DFT results

With WC, we obtain for a sheet of GeSb2SeTe3 (remark: doubtful) an electron affinity of 4.69 eV.
Calculations on a two-dimensional (2D) nanosheet of alpha-GeSe (space group #62) (2 ML) with r2SCAN meta-GGA yield an electron affinity of 3.51 eV. Experimentally, GeSe (Pnma) has an electron affinity of 4.27 eV (ionisation energy less the band gap).
Calculations on the (0001) surface plane of GaP (space group #166) (6.3-Å-thick slab) with PBEsol+D3+SOC yield an electron affinity of 3.07 eV. Measurements on GaP (zincblende, F-43m) find an electron affinity of 3.8 eV (298 K).
With LDA+U, we obtain for the (100) surface of TiGeO4 (space group Pmn21) (5.8 Å film) an electron affinity of 5.04 eV.
Calculations on the (11-20) surface plane of Li3As (space group #191) (4.5-Å-thick slab) with HSE06@PBE yield an electron affinity of 2.19 eV.
With GGA-PBEsol, we obtain for the (010) surface of SnSi3CGe3 (space group Cm) (3.8 Å film) an electron affinity of 4.30 eV.
With GGA-PBEsol, we obtain for the (010) surface plane of InAl2P3 (space group #44) (5.9-Å-thick slab) an electron affinity of 5.22 eV.
With GGA-PBE, we obtain for the (100) surface plane of In2PAs (space group #31) (8.6-Å-thick slab) an electron affinity of 4.06 eV.
With HSE06 hybrid DFT, we obtain for the (010) surface plane of monoclinic HfO2 (space group #14) (10.4-Å-thick slab) (remark: doubtful: the cell's symmetry or starting geometry may have kept it from a lower structure) an electron affinity of 1.70 eV. In the lab, HfO2 (phase not stated) shows an electron affinity of 2.5 eV.
With GGA-PBEsol, we obtain for a two-dimensional (2D) nanosheet of BiSbTe3 an electron affinity of 4.35 eV.
With HSE06 hybrid DFT, we obtain for neutral V_Pt in a sheet of PtS2 (36 atoms per supercell) an electron affinity of 5.57 eV.
With rSCAN, we obtain for the (110) surface of zinc-blende GaAs (space group F-43m) (10.2 Å film) an electron affinity of 4.14 eV. Experimentally, it has an electron affinity of 4.07 eV (single crystal, (110) face, photoelectric threshold minus gap).